Computed values

r2SCAN gives NbWS2Se2 (P3m1) (remark: doubtful) a density of states within about 0.4 eV of the Fermi level of 0.369 states/eV per atom.
MACE-MPA-0 (machine-learned potential) predicts that La4S5O (Cm, No. 8) (remark: without LO-TO splitting) has a highest zone-center phonon of 424 cm⁻¹.
PBE+D3(BJ) gives a (100)-oriented ordered Ga0.8Al0.2P surface (I-4m2, No. 119) (7.7-Å-thick slab) (remark: doubtful: it includes the strain energy of another functional's geometry) a surface energy of 1.06 J/m².
r²SCAN+D3(BJ) gives an antimony-on-tellurium substitution in PtSTe (P-3m1, No. 164) (1/8 substitution) a lattice constant a of 3.805 Å, a lattice constant c of 9.926 Å, a mean distance from the doped site to its 3 nearest neighbours of 2.661 Å and a change in volume per atom of -0.624 %.
In experiments on Sb2Te3 (R-3m), the formation enthalpy is -56.5 kJ/mol (rhombohedral, 298 K). LDA predicts that Sb2Te3 (R-3m, No. 166) (remark: doubtful: it includes the strain energy of another functional's geometry) has a formation energy of -0.11 eV per atom.
PBEsol predicts that SnSi5Ge6 (Cm, No. 8) has a lattice constant a of 13.23 Å, a lattice constant b of 3.993 Å and a lattice constant c of 11.29 Å.
PBE predicts that the (001) surface of bcc Fe (Im-3m) (14.2 Å film) has a density of states within about 0.2 eV of the Fermi level of 1.106 states/eV per atom, a spin polarisation near the Fermi level of -2.58 % and a largest spin moment on one atom of 2.943 μB.
PBEsol predicts that a (001)-oriented Ta2VC3 surface (Immm, No. 71) (4.6-Å-thick slab) has a work function of 4.27 eV.
PBE gives a (100)-oriented Hf2GaSi surface (Pmn2_1, No. 31) (5.6-Å-thick slab) a density of states within about 0.2 eV of the Fermi level of 0.739 states/eV per atom.
PBE gives a neutral indium-on-aluminum antisite in ordered In0.6Al0.4P (Imm2, No. 44) (cell size N_atoms = 30) a mean outward shift of the defect site's first shell of neighbours of 0.147 Å and a largest shift of a host atom of 0.151 Å.
In the lab, TiO2 (rutile, P42/mnm) shows a mean surface energy of 2.2 J/m² (anhydrous surface). PBEsol predicts that the (001) surface of TiO2-II (Pbcn) (4.9 Å film) has a surface energy of 1.04 J/m².
rev-vdW-DF2 gives a (0001)-oriented LiHg3 surface (P6_3/mmc, No. 194) (4.7-Å-thick slab) a density of states within about 0.2 eV of the Fermi level of 0.416 states/eV per atom.
In the lab, CuI (F-43m) shows an electron affinity of 3 eV. HSEsol gives a (110)-oriented gamma-CuI surface (19.0-Å-thick slab) an electron affinity of 2.96 eV.
PBEsol predicts that InGaAl2O6 (R3) has a computed widest gap near the Fermi level of 3.145 eV and a computed gap between filled and empty levels of 3.145 eV.
r²SCAN+D3(BJ)-ATM gives an antimony-on-selenium substitution in ordered InTe0.5Se0.25S0.25 (P3m1, No. 156) (1/4 substitution) (remark: doubtful) a net spin moment of the cell of 0.209 μB and a largest spin moment on one atom of 0.039 μB.
HSE06 gives ordered AlP0.25As0.25Sb0.5 (R3m, No. 160) a computed widest gap near the Fermi level of 1.108 eV and a computed gap between filled and empty levels of 1.108 eV.
In the lab, WS2 (R3m) shows an electron affinity of 3.62 eV (film, 1 layer, inverse photoemission with UPS). PW91 predicts that a two-dimensional structure of 2H-WS2 (P6_3/mmc, No. 194) (2 monolayers) has an electron affinity of 3.96 eV.
r2SCAN gives a (100)-oriented ordered Hf0.25Zr0.75N surface (Imm2, No. 44) (4.7-Å-thick slab) a surface energy of 2.60 J/m².
LDA predicts that a (110)-oriented ordered MgS0.5Se0.5 surface (P4/mmm, No. 123) (10.6-Å-thick slab) has an electron affinity of 3.28 eV.
Experimentally, Ca2ZnN2 (I4/mmm) has a = 3.583, c = 12.658 Å. PBE gives Ca2ZnN2 (I4/mmm, No. 139) a lattice constant a of 3.595 Å, a lattice constant c of 12.59 Å, a density of 3.543 g/cm³, a mean distance to the nearest neighbour of 2.062 Å and a mean distance from Ca to its 5 nearest neighbours of 2.521 Å.
PBE predicts that a (11-20)-oriented MoSiC2 surface (P6_3mc, No. 186) (4.7-Å-thick slab) has a surface energy of 1.86 J/m².
LDA predicts that a manganese-on-tantalum substitution in TaSiAs (P4/nmm, No. 129) (1/8 substitution) (remark: doubtful: it includes the strain energy of another functional's geometry) has a substitution energy of 1.97 eV.
MACE-MPA-0 (machine-learned potential) gives the neutral oxygen vacancy (4-fold site) in antiferrodistortive SrTiO3 (40-atom simulation cell, with respect to the elemental phases) a formation energy of 4.78 eV.
PBEsol predicts that a sheet of SnSiSSe3 (remark: doubtful) has an ionization energy of 5.81 eV.